| compound | symmetry | system | method | remark | result | experimental value |
|---|---|---|---|---|---|---|
| Ga2AlPAs2 | P3m1 | - | PBE0@PBE | - | computed lowest direct band-gap energy E_dir 2.238 eV | - |
| Hf2CN | P4/mmm | on the lattice of Ti2CN | SevenNet-l3i5 (machine-learned potential) | - | Voigt–Reuss–Hill shear modulus 254.8 GPa; VRH-averaged elastic modulus E 661.6 GPa; C11 866.0 GPa; C12 522.8 GPa; C13 233.3 GPa; C33 1207 GPa | - |
| Ba3 O7 Zr2 | No. 139 | - | PBE | - | formation energy per atom -3.17 eV atom⁻¹ | - |
| orthorhombic LaInO3 | Pnma | - | PBE | - | electron effective mass 0.48 m₀ | - |
| Ti2IrPtSi4 | Pm | -1.5% biaxial strain in the (100) plane | LDA | - | average DOS within approximately ±0.2 eV of the Fermi level 0.399 states/eV per atom; strain-induced change in total energy 6.385 meV/atom; mean in-plane normal stress in the tension-positive convention -4.975 GPa | - |
| ordered ZrGe0.5Si0.5O4 | No. 82 | +0.8% strain applied along the [100] axis | rigid-ion Morse (force field) | - | V/N 10.3 A^3/atom | - |
| Ga2AlAsSb2 | P3m1 | +0.5% biaxial strain in the (0001) plane | PBEsol | - | strain-induced change in total energy 0.503 meV/atom; mean in-plane normal stress in the tension-positive convention 0.598 GPa | - |
| Nb2CN | P4/nmm | +1.5% uniaxial strain along [001] | PBE | - | a 3.134 angstrom; lattice parameter c 9.085 angstrom; ρ_calc 7.882 g/cc; mean nearest-neighbour (NN) spacing 2.213 angstrom; distance from nitrogen to the closest atom in its first coordination shell 2.218 angstrom; longest N–neighbour distance in the first coordination sphere 2.333 angstrom | - |
| Hf1 Ni1 O3 | No. 161 | at the lattice parameters of NiTiO3 | PBEsol | doubtful | electron effective mass 3.55 m₀ | - |
| O4 Si1 Zr1 | No. 115 | - | PBE | - | computed band-gap energy 2.08 eV | O4 Si1 Zr1 (amorphous): band gap 6.0 eV |
| murashkoite (FeP) | - | -1% equibiaxial strain in (001) | PBE | doubtful | average DOS within approximately ±0.2 eV of the Fermi level 0.221 states/eV per atom; strain-induced change in total energy 2.905 meV/atom | - |
| rock-salt ZrC | No. 225 | +4.5% strain applied along the [001] axis | PBE | - | average DOS within approximately ±0.2 eV of the Fermi level 0.156 states/eV per atom; ⟨vF⟩ 5.527 10⁵ m/s; strain-induced change in total energy 29.49 meV/atom; uniaxial stress (+ tensile, − compressive) 15.06 GPa | - |
| cubic BaZrO3 | Pm-3m | - | WC | - | V/N 14.7 A^3/atom | volume 14.73 Å³/atom (diffraction) |
| Ni9Al2Ge | P4/mmm | +2.25% biaxial strain in the (100) plane | LDA | - | magnetic moment 0.07 μ_B/atom | - |
| Cr3FeSi4 | R3 | +3.6% biaxial strain in the (0001) plane, other dimensions held | MACE-MPA-0 (machine-learned potential) | - | strain-induced change in total energy 40.42 meV/atom; mean in-plane normal stress in the tension-positive convention 13.74 GPa | - |
| Fe1 Pt1 | No. 221 | - | PBE | not the ground state | V/N 14.3 A^3/atom | Fe1 Pt1 (P4/mmm): volume 13.80 Å³/atom (diffraction) |